| formula | symmetry | case | functional | remark | calculated E_gap [eV] | measured |
|---|---|---|---|---|---|---|
| CdInMn | No. 47 | at the lattice parameters of MnInAl | r²SCAN | - | 0.00 | - |
| Ca2Pt3Ag | R-3m | on the lattice of Ca2Pt3Cu | r²SCAN+SOC | - | 0.00 | - |
| RhPdYMg | No. 216 | at the lattice parameters of MgYPdAu | WC | - | 0.00 | - |
| CaH4O2Br2 | No. 12 | - | DSH | - | 8.44 | - |
| AlSbSiSe | No. 156 | - | SCAN+rVV10 | - | 1.21 | - |
| 1T-HfSe2 | - | - | LDA (VWN) | - | 0.36 | band gap = 1.13 eV |
| 15R-ZnS | No. 160 | ε_biax = +1.6% in the (0001) plane | r²SCAN | - | 2.66 | unstrained ZnS (zincblende, F-43m): band gap = 3.85 eV (19 K, measured value quoted from literature) |
| SnRhNb half-Heusler | - | - | r²SCAN | - | 0.88 | - |
| zincblende GaN | No. 216 | sheared by +1.5% between the [110] and [001] axes | GLLB-SC | - | 2.93 | unstrained GaN (zincblende, F-43m): band gap = 3.3 eV (0 K, direct) |
| NbMoSi4C6 | P3m1 | - | GGA-PBEsol | - | 0.00 | - |
| LaPd2Au | P4/mmm | - | HSE | - | 0.00 | - |
| tetragonal BaTiO3 | P4mm | -2.4% biaxial strain in the (110) plane, other dimensions held | r²SCAN | - | 2.28 | BaTiO3 (P4mm): band gap = 3.2 eV (undoped) |
| Ru3Zn | P-6m2 | +2% biaxial strain in the (10-10) plane | HISS | - | 0.00 | - |
| wurtzite BeO | - | +2% uniaxial deformation along [1-100] | HSE | - | 9.41 | unstrained BeO (wurtzite, P63mc): band gap = 10.63 eV (77 K, direct) |
| La4Sr2BaO9 | No. 146 | - | GGA-PBEsol | - | 3.02 | - |
| CsPSO2 | No. 71 | - | HSE | - | 4.79 | - |
| 1T-TiSe2 | P-3m1 | +1.2% uniaxial strain along [11-20] | HSE06+D3(BJ) | - | 0.00 | unstrained TiSe2 (1T, normal state (1x1x1), P-3m1): band gap = 0.07 eV (300 K, earlier equilibrium experiments) |
| Mo6Ta4TiZr | No. 12 | at 2.5 GPa | WC | - | 0.00 | - |
| powellite (MoCaO4) | - | - | RS-DDH | - | 5.61 | band gap = 3.87 eV (powder, optical band gap) |
| Au2ScMg | No. 225 | - | HSEsol | - | 0.00 | - |
| ordered Si0.5Sn0.5 | No. 51 | ε_biax = +3.6% in the (001) plane | mBJ | doubtful: the gap is so narrow that the bands may be crossed or inverted | 0.10 | - |
| NaSbTe2 | No. 160 | - | HSE | - | 0.88 | NaSbTe2 (alloy, Fm-3m): band gap = 0.47 eV |
| Ni3Zr5 | No. 123 | - | HSEsol+SOC | - | 0.00 | - |
| PbSrBa | No. 216 | - | LC-ωPBE | - | 4.24 | - |